We ran r2SCAN on ordered AlP$_{0.5}$As$_{0.5}$ in F$\bar{4}$3m, cubic and found that its ε$_∞$ (isotropic average) is 7.746.

We ran GFN1-xTB (tight binding) on Bi2Te2Se in R-3m (-4.5% biaxial strain in the (0001) plane) (remark: without LO-TO splitting) and found that its highest Γ-point phonon frequency is 190 cm⁻¹. In experiments on Bi2Te2Se (R-3m), the highest zone-centre phonon is 155 cm⁻¹ (at 10 K, by Raman scattering, on a single crystal).